{"formula": "Ra5SrO6", "sg": "C2/m", "xc": "r²SCAN", "volume per atom [Å³ per atom]": 22.4}
{"formula": "Ti2NbAuN", "sg": "P4/mmm", "xc": "r²SCAN", "volume per atom [Å³ per atom]": 14.4}
{"formula": "SrCrOsO6", "sg": "P312", "xc": "r²SCAN", "volume per atom [Å³ per atom]": 13.4}
{"formula": "C6H18Cl2N6Pt", "sg": "P21/c", "xc": "r²SCAN+rVV10", "volume per atom [Å³ per atom]": 9.2, "observed": "volume 9.57 Å³/atom (120 K, diffraction)"}
{"formula": "Y2Fe2RhIr2B4", "sg": "Fmmm", "xc": "r²SCAN", "volume per atom [Å³ per atom]": 12.7}
{"formula": "Na2CeSc2Se6", "sg": "C2/m", "xc": "r²SCAN+rVV10", "volume per atom [Å³ per atom]": 25.6}
{"formula": "ordered Zr0.5Ti0.5Al2", "sg": "F-43m", "xc": "r²SCAN", "volume per atom [Å³ per atom]": 16.8}
{"formula": "LiTl3Ce2S6", "sg": "C2/m", "xc": "r²SCAN+rVV10", "volume per atom [Å³ per atom]": 25.7}